Simulation summary

RuB (ruthenium monoboride) (Immm, orthorhombic) by revTPSS => calculated band gap 0.00 eV
rutile SnO2 (P42/mnm), +3.6% uniaxial strain along [001], other dimensions held by QSGW => calculated band gap 3.28 eV; vs measured: SnO2 (P42/mnm): band gap = 3.7 eV (n-type)
AgScO₂ (P6₃/mmc, hexagonal) by AM05 => calculated band gap 2.17 eV; vs measured: AgScO2 (R-3m): optical gap = 3.8 eV (powder, diffuse reflectance)
fluorite zirconium(IV) oxide by hybrid DFT (HSE06) => calculated band gap 5.02 eV; vs measured: band gap = 5.8 eV (cubic fluorite, indirect)
MoIn₂SbO₈ (Cmmm, orthorhombic) by DFT (PBEsol) (remark: not the ground state) => calculated band gap 0.00 eV
ordered In₀.₇₅Ga₀.₂₅Se₀.₅S₀.₅ (R3m, rhombohedral) by HSE06+D3(BJ) => calculated band gap 1.49 eV
h-gallium monotelluride, +3.6% shear deformation between [112̄0] and [11̄00] by r²SCAN+D3(BJ) => calculated band gap 0.42 eV; vs measured: GaTe (P63/mmc): smallest direct gap = 1.45 eV (film, optical transmission)
MgCu2O4 (I41/a) by DFT (PBEsol) => calculated band gap 0.64 eV
Fe₆InPb₅ (Imm2, orthorhombic) by HISS => calculated band gap 0.00 eV
rhombohedral tungsten(IV) sulfide, +4.5% shear deformation between [11̄00] and [112̄0] by LDA (VWN) => calculated band gap 0.93 eV; vs measured: unstrained WS2 (3R, R3m): optical gap = 2.07 eV
MgAsO₃ (R3̄, rhombohedral) by WC => calculated band gap 2.10 eV
ordered Zn₀.₈Hg₀.₂S (R3m, rhombohedral) by hybrid DFT (HSE06) => calculated band gap 1.95 eV
PbGe₂S₂Se (Cmc2₁, orthorhombic), with the lattice vectors of PbSn₂S₂Se by DD-r²SCANH => calculated band gap 2.03 eV
Rh₂ZnGa (P4/mmm, tetragonal) by hybrid DFT (HSE06) => calculated band gap 0.00 eV
ordered SnSe₀.₅S₁.₅ (R3̄m, rhombohedral) by DD-r²SCANH => calculated band gap 1.87 eV
TlKHgTe (F-43m) by DFT (PBEsol) => calculated band gap 1.12 eV